Compound & Space group & Case & Theory & Volume [Å³ per atom] & observed \\
\hline
CdSnMg2O4 & Pmm2 & - & rev-vdW-DF2 & 17 & - \\
tetragonal Ni$_3$Mn & I4/mmm & - & MEAM (force field) & 11 & Ni3Mn (Pm-3m): volume = 11.60 Å³/atom (diffraction) \\
orthorhombic AlGa$_5$P$_2$As$_4$ & Pmm2 & - & GFN1-xTB (tight binding) & 23 & - \\
hexagonal RuTa$_2$C & P6$_3$/mmc & pressurized to 15 GPa & PET-OMat-S (machine-learned potential) & 13 & - \\